Computed values

monoclinic GeSiN2O [Cm] by HSE03 -> calculated Eg 4.85 eV
β-quartz silica by PBEsol -> V/N 13.8 A^3/atom; vs experiment: volume = 13.23 Å³/atom (diffraction)